compound, symmetry, case, functional, remark, result, measured
VPbGe, P3112, -, PET-OMat-S (machine-learned potential), -, E_f 0.34 eV/atom, -
Al3 As2 B3 N4, "P3m1, no. 156", under biaxial strain of -1.5% in the (0001) plane, rev-vdW-DF2, -, electronic density of states near the Fermi level (within about 0.4 eV) 0.099 states/eV per atom; strain energy 5.507 meV atom⁻¹; mean in-plane stress σ∥ (positive = tensile) -5.267 GPa, -
Hg2 S3 Te1 Zn2, "Pmmm, no. 47", -, DFT-r2SCAN, -, ρ 7.514 g/cm3; average nearest-neighbour interatomic distance 2.676 Å; unit-cell edge length a 3.884 Å; b lattice parameter 5.471 Å; c 7.859 Å; ⟨d⟩ from the Zn site to its 6 NNs 2.755 Å, -
Ir3 Se2 Te4, "C2/m, no. 12", -, PET-OMat-S (machine-learned potential), -, bulk modulus K 89 GPa, -
Al4 As3 Ga1 Sb2, "I-4m2, no. 119", -, PBEsol+D3(BJ), -, volume 24.9 Å3/atom, -
Co1 Fe1 Ni1 Pd1, "P2/m, no. 10", -, WC, -, net magnetization 1.39 μB/atom, "Fe0.25Co0.25Ni0.25Pd0.25 (alloy, Fm-3m): saturation moment per atom 1.458 μB (50 K, isothermal magnetization curve)"
C3 Hf5 Ta1 V1, "P3m1, no. 156", at 4.5 GPa, vdW-DF2, -, electronic density of states near the Fermi level (within about 0.2 eV) 0.608 states/eV per atom; spin polarisation in the vicinity of the Fermi level -7.47 %; largest atomic spin magnetic moment 0.889 μ_B, -
α′-Ag3In, Pm-3m, +1.2% uniaxial strain along [110], vdW-DF-cx, -, "electronic density of states near the Fermi level (within about 0.2 eV) 0.296 states/eV per atom; ⟨vF⟩ 12.25 10⁵ m/s; strain energy 0.449 meV atom⁻¹; uniaxial stress (+ tensile, − compressive) 0.639 GPa", -
As2 I1 La1 O4, "P4/mmm, no. 123", -, DFT-r2SCAN, -, volume 16.6 Å3/atom, -
alpha-cristobalite SiO2, -, -, GW (G0W0 from r2SCAN), -, calculated bandgap 8.98 eV, "SiO2 (quartz, P3121): band gap 9.0 eV (approximate)"
K2 O6 Ti1 Zr1, "Cm, no. 8", -0.8% [100] uniaxial strain, DFT (LDA), -, calculated bandgap 2.18 eV, -
Mg2 Pb3 Se5, "R-3m, no. 166", under biaxial strain of -1% in the (11-20) plane, DFT-HSE06, -, calculated bandgap 0.69 eV, -
Cu8 Sc1 Si8 U3, "I4mm, no. 107", under biaxial strain of +4.5% in the (001) plane, DFT-PBEsol, -, net magnetization 0.31 μB/atom, -
Fe3 Ni2, "P4/mmm, no. 123", "ε = +1.6% along [100], all other strain components zero", DFT-HSE06, "doubtful: the cells may be in different spin or electronic states, so their differences needn't come from the stated change", net magnetization 2.11 μB/atom, "unstrained Fe0.6Ni0.4 (alloy, Fm-3m): saturation moment per atom 1.673 μB (5 K, SQUID magnetometry)"
Mo2V2FeCoGa2, P-4m2, -, DFT-PBEsol, -, electronic density of states near the Fermi level (within about 0.2 eV) 0.977 states/eV per atom; spin polarisation in the vicinity of the Fermi level -45.14 %; largest atomic spin magnetic moment 1.225 μ_B, -
Hg2 Mg3 S1 Te4, "R3m, no. 160", -, DFT-PBEsol, -, volume 31.6 Å3/atom, -
Pd8 W1, "I4/mmm, no. 139", -, DFT-HSE06, -, E_f -0.18 eV/atom, -
Al7 Co2 Cu2 Ni3, "Amm2, no. 38", -, LDA (VWN), -, calculated bandgap 0.00 eV, -
Ba1 Ir1 Sn1, "P4/nmm, no. 129", -, PET-MAD-S 1.6 (machine-learned potential), -, min. optical phonon freq. at Γ (imag. as negative) 62.60 cm^-1, -
B1 C1 Fe1 Hf1, "P4/nmm, no. 129", under biaxial strain of +4.5% in the (001) plane, r2SCAN+SOC, not the ground state, electronic density of states near the Fermi level (within about 0.2 eV) 0.328 states/eV per atom; largest atomic spin magnetic moment 1.656 μ_B; magnitude of the largest atomic orbital magnetic moment 0.042 μ_B, -
Ru1 Sc1 Zn5, "P4/mmm, no. 123", under biaxial strain of -2.4% in the (001) plane, DFT-r2SCAN, -, volume 16.4 Å3/atom, -
Eu1 Ni4 Sb2, "R-3m, no. 166", -, DFT-HSE06, doubtful: it includes the strain energy of another functional's geometry, E_f -0.41 eV/atom, -
O1 Zn1, "P3m1, no. 156", -, LDA (VWN), -, calculated direct band gap 0.674 eV, "O1 Zn1 (wurtzite, P63mc): band gap 3.37 eV"
Cu3 In3 Ni4, "P2/m, no. 10", -, DFT-r2SCAN, -, unit-cell edge length a 5.059 Å; b lattice parameter 4.014 Å; c 7.428 Å; ρ 8.525 g/cm3; average nearest-neighbour interatomic distance 2.470 Å; conventional unit-cell parameter β 96.14 degrees, -